- Fe3Pt2Co3 (space group P-4m2, #115), -1% biaxial strain parallel to (001): PET-OMat-S (machine-learned potential) volume 12.5 Å³/atom
- Al4GaN5 (space group R3m): DFT (PBEsol) volume 10.7 Å³/atom
- CoPtNi2 (space group P2/m): MACE-MPA-0 (machine-learned potential) volume 12.4 Å³/atom
- Mg4PbSiO8 (space group F-43m, #216): MACE-MPA-0 (machine-learned potential) volume 11.1 Å³/atom
- Zr3Mo3GaSn (space group R3, #146), +2.25% [1-100] uniaxial strain: MACE-MPA-0 (machine-learned potential) volume 18.6 Å³/atom
- LiCuS2 (space group Pnnm, #58): DFT (LDA) volume 15.0 Å³/atom
- RuCoAgAl (space group F-43m, #216): DFT (PBE) volume 14.1 Å³/atom
- ordered GaP0.75Sb0.25 (space group Amm2, #38), +1.5% [100] uniaxial strain: RPBE volume 24.4 Å³/atom
- Rb2MnTe2 (space group Ibam, #72), at p = 4 GPa: PET-OMat-S (machine-learned potential) volume 34.6 Å³/atom [experimental value: Rb2MnTe2 (Ibam) at ambient pressure: volume 39.08 Å³/atom (diffraction)]
- Ag5CuSn6 (space group P-3m1, #164), -1.5% biaxial strain parallel to (0001): DFT (LDA) volume 20.5 Å³/atom
- LuIn3 (space group Pm-3m): DFT (PBEsol) volume 23.2 Å³/atom [experimental value: volume 23.59 Å³/atom (diffraction)]
- double perovskite Ba2NiMoO6: PET-OMat-S (machine-learned potential) volume 13.6 Å³/atom [experimental value: volume 13.03 Å³/atom (diffraction)]
- Ga3PAs2 (space group P3m1), P3m1 order with 33% unlike pairs: DFT (LDA) volume 21.5 Å³/atom
- ordered InSb0.5As0.5 (space group P-4m2, #115): DFT (PBE) volume 33.0 Å³/atom
- Ba4CaZr5O15 (space group Cmmm, #65), +1% [001] uniaxial strain: PET-OMat-S (machine-learned potential) volume 15.1 Å³/atom
- ε-dititanium nitride (space group P4_2/mnm, #136): DFT (PBEsol) volume 12.0 Å³/atom [experimental value: volume 12.37 Å³/atom (diffraction)]
- bismuth scandate (BiScO3) (space group R3c, #161): DFT (PBE) volume 14.1 Å³/atom [experimental value: BiScO3 (C2): volume 13.73 Å³/atom (diffraction)]
- AuNiF3 (space group R-3, #148): PBE+U volume 14.1 Å³/atom
- As3N5 (space group Imm2, #44): PET-OMat-S (machine-learned potential) volume 11.8 Å³/atom
- cubic PbZrO3 (space group Pm-3m): DFT (r2SCAN) volume 14.4 Å³/atom [experimental value: PbZrO3 (Pbam): volume 14.27 Å³/atom (100 K, diffraction)]
- Y6InGaC2 (space group Fm-3m, #225): rev-vdW-DF2 volume 23.2 Å³/atom
- Li6SiWSe8 (space group P-42m, #111): DFT (PBE) volume 30.5 Å³/atom
- ordered W0.5Mo0.5Se2 (space group P-6m2, #187), -1% biaxial strain parallel to (0001): rev-vdW-DF2 volume 20.2 Å³/atom
- ordered Mg0.375Zn0.625O (space group P3m1, #156), ordered, space group P3m1, 38% unlike pairs: rigid-ion Morse (force field) volume 11.8 Å³/atom